Simulation summary

Q: What does r2SCAN+D3(BJ) give for GaAl4N5 (space group R-3m)?
A: The hole mass (harmonic mean over directions) is 0.936 m_e.

Task: estimate the HISS result for alpha-AuTi3 (space group Pm-3m).
Answer: volume 16.6 Å³ per atom
In experiments on AuTi3 (Pm-3m), the volume is 17.83 Å³/atom (diffraction).